Calculated properties

* rhombohedral CaBiBr₂ [R3̄m]: r2SCAN+rVV10 V/N 34.5 Å3/atom
* orthorhombic LiAg [Pmmn]: DFT-r2SCAN V/N 16.4 Å3/atom [experiment: LiAg (Pm-3m): volume 15.90 Å³/atom (diffraction)]
* orthorhombic Rb₄CoO₂F₃ [Cmmm]: DFT-r2SCAN V/N 23.9 Å3/atom
* orthorhombic CsErCdTe₃ [Cmcm]: DFT-PBE V/N 38.8 Å3/atom [experiment: volume 36.59 Å³/atom (293 K, diffraction)]
* monoclinic K₂LiVO₄ [C2/m]: DFT-PBE V/N 15.9 Å3/atom [experiment: volume 15.24 Å³/atom (diffraction)]
* cubic LuIr₃ [Pm3̄m]: DFT-PBE V/N 16.2 Å3/atom
* MnBr2 [Ibam]: r2SCAN+U+rVV10 V/N 30.9 Å3/atom
* tetragonal CaLaAlO₄ [I4mm]: DFT-HSE06 V/N 12.0 Å3/atom
* Li3Ge [Fm-3m]: DFT-r2SCAN V/N 14.9 Å3/atom
* rhombohedral CaSiH₆ [R3̄]: DFT-PBE V/N 8.8 Å3/atom
* Mn7Ge2 [P-3m1]: DFT-PBE V/N 11.7 Å3/atom
* orthorhombic V₂Cl₅F [Fdd2]: DFT-r2SCAN V/N 22.9 Å3/atom
* orthorhombic Th₃Ir₃Pd₂ [Cmcm]: DFT-PBE V/N 21.3 Å3/atom
* Ti4Co7Si3 [R-3]: DFT-r2SCAN V/N 11.9 Å3/atom
* EuB4O6F2 [P-3]: DFT-r2SCAN V/N 10.3 Å3/atom
* MgMn2Cl6 [Pnnm]: r2SCAN+U+rVV10 V/N 21.9 Å3/atom
* orthorhombic Ca₂CrAs₂ [Ibam]: DFT-r2SCAN V/N 24.2 Å3/atom
* SrNd2O4 [Pnma]: DFT-r2SCAN V/N 15.9 Å3/atom
* SrIn2As2 [R-3m]: DFT-PBE V/N 29.4 Å3/atom
* rhombohedral palladous chloride (PdCl₂) [R3̄]: DFT-PBE V/N 30.1 Å3/atom [experiment: PdCl2 (Pnnm): volume 23.33 Å³/atom (diffraction)]
* triclinic LiLu₅S₈ [P1̄]: DFT-r2SCAN V/N 22.7 Å3/atom
* orthorhombic TlCuAu₂S₂ [Cmce]: DFT-HSE06 V/N 28.6 Å3/atom
* RbFeF5 [Immm]: r2SCAN+U V/N 15.2 Å3/atom
* tetragonal Ta₉W₄Os₃S₂ [P4mm]: r2SCAN+rVV10 V/N 16.5 Å3/atom